Crystal; Space group; System; Theory; Remark; V/N [Å^3/atom]; expt.
Ba5SSe4; Immm; -; r²SCAN; -; 36.0; -
LuScTl2Se4; P2/m; -; GGA-PBEsol; -; 25.9; -
NaInGa4Se8; P-42m; -; GGA-PBEsol; -; 26.9; -
InSe; I4/mmm; -; GGA-PBEsol; -; 24.3; -
NbS; P-6m2; -0.75% uniaxial strain along [1-100]; rev-vdW-DF2; -; 15.6; unstrained NbS (P-6m2): volume = 15.55 Å³/atom (diffraction)
Ti2Rh2Co2ZnAl; P-4m2; P-4m2 order with 67% unlike pairs; r²SCAN; -; 13.0; -
Ir3Zn4; R-3m; -; r²SCAN; -; 14.8; -
Pb2MgSe3; Immm; +1% biaxial strain in the (001) plane; r²SCAN; -; 27.0; -
InGaAs2; P3m1; -; r²SCAN; -; 25.6; -
La5Zn2Sn; I4/mcm; -; GGA-PBEsol; -; 29.0; volume = 31.06 Å³/atom (293 K, diffraction)
HfTiSi4; F222; -; r²SCAN; -; 15.0; -
C4F6; R-3m; at 4.5 GPa; r²SCAN+D4; -; 10.8; -
ZrSe2O6; P-3m1; +3% biaxial strain in the (0001) plane; HSE06+D3; doubtful: it relaxed to a cell whose proportions differ from the given one's by over 8%; 17.2; -
SiI3At; Pmn21; -; PET-MAD-S 1.6+D3(BJ) (machine-learned potential); -; 43.3; -
Y3O2; R-3m; -; MACE-MPA-0 (machine-learned potential); -; 17.9; -
InAlPAs; P3m1; -; LDA; -; 23.6; -
CsSnI2Br; Pmmm; started as P21/m; GGA-PBEsol; -; 42.1; -
LuZrNO2; I212121; at 8 GPa; GGA-PBEsol; -; 12.3; -
ZrPtAl; P-62m; -2% uniaxial strain along [1-100]; CHGNet 0.3.0 (machine-learned potential); -; 17.9; -
SnBiTe3; R-3; -; rev-vdW-DF2; -; 35.5; -
TiB; Pnma; -; BEEF-vdW; -; 10.6; volume = 10.67 Å³/atom (diffraction)
SrRuSn3; I4mm; -; GGA-PBEsol; -; 25.2; -
Zn7Al3; C2/m; -; PET-OMat-S (machine-learned potential); -; 15.6; -
Ta2Cr; I4/mmm; -; SevenNet-0 (machine-learned potential); doubtful: it relaxed to a cell whose proportions differ from the given one's by over 8%; 16.2; -
CaH2; Fm-3m; +0.5% biaxial strain in the (001) plane; LDA; -; 12.5; unstrained CaH2 (Pnma): volume = 11.98 Å³/atom (diffraction)
L12 NbIr3; -; -; GGA-PBEsol; -; 14.6; volume = 14.75 Å³/atom (diffraction)
TiV2CrC4; R3m; +0.75% biaxial strain in the (0001) plane; PET-OMat-S (machine-learned potential); -; 9.2; -
NpCuAsO; P4/nmm; -; LDA; -; 14.5; -
Ta8Re; I4/mmm; -; PET-OMat-S (machine-learned potential); -; 17.8; -
Nb2Ru3IrCo2; Pmm2; at 10 GPa; r²SCAN; -; 13.3; -
K2InBiI6; R3; -; GGA-PBEsol; -; 45.2; -
Mg2ZnHgTe4; Pm; -; r²SCAN; -; 32.8; -